compound  space group  case  theory  result
Zr2MgN3  P-3m1  -  r²SCAN  total magnetic moment per atom 0.00 μ_B/atom
ZnBe2N2  P-3m1  -  r²SCAN  enthalpy of formation -0.72 eV/atom
SnGe6(0001) surface  R-3  -  r²SCAN+rVV10  work function Φ 4.58 eV
PbCl2-type BaCl2  -  -  r²SCAN  total magnetic moment per atom 0.00 μ_B/atom
Hf3AlLaSr5Ge2O18  P3  -  r²SCAN  calculated density 7.09 g/cm3; decomposition energy (negative if stable) 20 meV per atom; cohesive energy 6.40 eV/atom
Th2LaKTe4(01-18) surface  R-3m  -  r²SCAN  surface energy γ 0.44 J/m2
Au3Cs2Sb3  C2  -  r²SCAN+rVV10, with faces that a learned potential relaxed and DFT didn't  energy of formation of a 5 nm nanocrystal based on surface slabs optimised with an ML potential instead of DFT -0.217 eV/atom
AuTa48Ge15  P1  -  r²SCAN  compression modulus 212 GPa
Be3MgTe4  Pmn21  carriers: holes  HSE06 with spin-orbit coupling where it matters, at 300 K  HSE06 hole DOS mass 0.46 m_0
InBiY2O7  P-1  -  r²SCAN  volume 13.4 Å3/atom
Al5Gd3O12 garnet  -  -  PBEsol ΔSCF, scaled to measurement  estimated E_abs (Ce³⁺, lowest 4f→5d) 2.58 eV
Fe2O3  Cmc21  ion: H, by: interstitial, directions: 1  a learned potential (on structures that it relaxed and DFT didn't)  MLIP migration barrier of interstitial H along the lowest-energy path 0.25 eV
Be6BN4  P3m1  -  r²SCAN  volume 6.8 Å3/atom
Pd5Ra  P6/mmm  -  r²SCAN  volume 19.8 Å3/atom
CdSr3O4  I-43m  -  r²SCAN  G 53 GPa; E 135 GPa
Hf6Sc9BaCs2N18  P-31m  -  r²SCAN  computed energy band gap 0.00 eV